{"formula": "orthorhombic ordered Hf0.5Zr0.5O2", "sg": "Pmmn, orthorhombic", "case": "+1.5% shear strain between [010] and [100]", "xc": "DFT (LDA)", "calculated band-gap energy [eV]": 4.1}
{"formula": "trigonal Hf6N2O", "sg": "P-31m, trigonal", "case": "at 2.5 GPa", "xc": "hybrid DFT (HSE06)", "average volume per atom [Å3/atom]": 15}
{"formula": "NbRuZn2", "sg": "P4/mmm", "xc": "PET-MAD-S 1.6 (machine-learned potential)", "average volume per atom [Å3/atom]": 15}
{"formula": "Sr2SH2", "sg": "P-3m1", "xc": "hybrid DFT (HSE06)", "calculated minimum direct energy gap [eV]": 4.115}
{"formula": "ScAlIn", "sg": "F-43m", "xc": "optB88-vdW", "average volume per atom [Å3/atom]": 23}
{"formula": "tetragonal CaS2Sn", "sg": "P4/mmm, tetragonal", "xc": "DFT (r2SCAN)", "lowest zone-center optical phonon frequency (negative if imaginary) [cm^-1]": -64.30}
{"formula": "wolframite-type NbO4Sc", "case": "+2% uniaxial strain along [001]", "xc": "hybrid DFT (HSE06)", "calculated minimum direct energy gap [eV]": 5.128, "strain-induced change in total energy [meV/atom]": 3.223, "σ (uniaxial, tension positive) [GPa]": 4.517, "measured": "unstrained NbO4Sc (monoclinic wolframite-type, P2/c): band gap 4.8 eV (powder, UV-vis diffuse reflectance)"}
{"formula": "SrZn2O3", "sg": "Immm", "xc": "hybrid DFT (HSE06)", "calculated band-gap energy [eV]": 2.9}
{"formula": "cubic Ca2Sn", "sg": "Fm-3m", "case": "-1% uniaxial strain along [001]", "xc": "PET-OMat-S+D3(BJ) (machine-learned potential)", "average volume per atom [Å3/atom]": 34}
{"formula": "RaAuSeF", "sg": "P4/nmm", "case": "on the lattice of RaAuSF", "xc": "hybrid DFT (HSE06)", "calculated minimum direct energy gap [eV]": 1.195}
{"formula": "rhombohedral Ag2Cl6PbSr", "sg": "R-3, rhombohedral", "case": "-0.75% uniaxial strain along [1-100]", "xc": "DFT (r2SCAN)", "lowest zone-center optical phonon frequency (negative if imaginary) [cm^-1]": 37.51}
{"formula": "rhombohedral F6KRh", "sg": "R-3, rhombohedral", "case": "at 20 GPa", "xc": "PBEsol+SOC", "net magnetization [μB/atom]": 0.2}